Computed values

* Ba4Bi2O (space group I4/mmm): r²SCAN+rVV10 bulk modulus 37 GPa
* Ni2MnGa (space group I4/mmm), (114) surface: r²SCAN surface energy 2.00 J/m2
* Y3Ni2Ga7 (space group Cmmm), (001) surface, no spin: r²SCAN surface energy 1.43 J/m2
* Pd5Al3 (space group Pbam): r²SCAN shear modulus 54 GPa, Young's modulus 146.4 GPa
* TiCr2Ni9 (space group P4/mmm), (112) surface: PBEsol surface energy 2.64 J/m2
* TlSeS (space group C2), (31-1) surface: r²SCAN+rVV10 surface energy 0.31 J/m2
* HfSc3N4 (space group Cmmm, orthorhombic): r²SCAN density 6.73 g/cm³, energy above competing phases -4 meV/atom, cohesive energy 6.88 eV/atom, states at Fermi level 0.15 per eV per atom
* Ni2La2Ge (space group Immm, orthorhombic): r²SCAN energy given off on taking up N2 5.16 eV per molecule, mass that the first step takes up as N2 0.7 %
* In2Cd3Se6 (space group R3, rhombohedral): HSE06 calculated least direct gap 1.67 eV
* AgCuGa2O4 (space group P-6m2): r²SCAN formation energy -1.46 eV/atom
* Ga2CuSc3 (space group P-3m1, trigonal), (01-12) facet: r²SCAN work function 3.40 eV
* BaSiF6 (space group R-3m, rhombohedral): diffusion Monte Carlo on cohesion (with LDA's fixed nodes, against r²SCAN) correction by diffusion Monte Carlo to the cohesive energy 0.05 eV per atom
* Ni2Fe3 (space group P4/mmm, tetragonal): r²SCAN volume 11.3 Å³/atom
* BiInTe (space group P-3m1), (0001) surface: r²SCAN+rVV10 surface energy 0.15 J/m2
* Ca8As5Br (space group I-4): r²SCAN+rVV10 bulk modulus 46 GPa
* Ti4AlN3 (space group P63/mmc, hexagonal), (10-11) facet: r²SCAN surface energy 2.15 J/m2
* ZrSb12O20 (space group I23): HSE06 calculated band gap 3.32 eV
* Sc4SiS2 (space group Cmcm, orthorhombic), (130) facet: r²SCAN surface energy 0.95 J/m2
* BeNaAsO4 (space group I-4, tetragonal): a learned potential, harmonic, on a structure that the potential relaxed and DFT didn't lowest optical phonon at Γ (negative if imaginary) by a learned potential 136 cm⁻¹, highest phonon at Γ without the LO shift by a learned potential 921 cm⁻¹, lowest phonon among the waves that double the cell (negative if imaginary) by a learned potential 46 cm⁻¹, most imaginary phonon (negative, or 0 if there is none) by a learned potential 0 cm⁻¹, top of the phonon spectrum by a learned potential 1029 cm⁻¹, mean phonon frequency by a learned potential 462 cm⁻¹
* NiRbAs (space group P4/nmm, tetragonal): r²SCAN density 3.96 g/cm³, energy above competing phases 40 meV/atom, cohesive energy 3.15 eV/atom, states at Fermi level 0.75 per eV per atom
* Zn2HgTe3 (space group Cc, monoclinic): r²SCAN+rVV10 volume 30.1 Å³/atom
* ZrHf2Si2 (space group Pmc21, orthorhombic): r²SCAN bulk modulus 146 GPa
* pyrochlore Sc2Si2O7: HSE06 calculated least direct gap 5.75 eV
* CaZnSiO4·H2O (space group Cc): r²SCAN+rVV10 volume 10.6 Å³/atom; vs observed: volume 10.56 Å³/atom (diffraction)